Calculated properties

Compound & Space group & lab value & Method & K$_{0}$ [GPa] \\
\hline
Al$_{2}$TlZr & #123 & - & LDA & 98 \\
InMn$_{2}$CuS$_{4}$ & #121 & - & SevenNet-0 (machine-learned potential) & 56 \\
Ga$_{2}$IrBa & #194 & - & SevenNet-0 (machine-learned potential) & 60 \\
SnGaLaCa & #38 & - & PET-MAD-S 1.6 (machine-learned potential) & 51 \\
V2Ir & I4/mmm & - & PBEsol & 266 \\
gadolinium oxide & #194 & Gd2O3 (Ia-3): bulk modulus = 134 GPa (powder, equation of state) & r2SCAN & 137 \\
NbSr$_{3}$N$_{3}$ & #63 & - & r2SCAN & 73 \\
magnesium indium selenide & #111 & - & LDA & 39 \\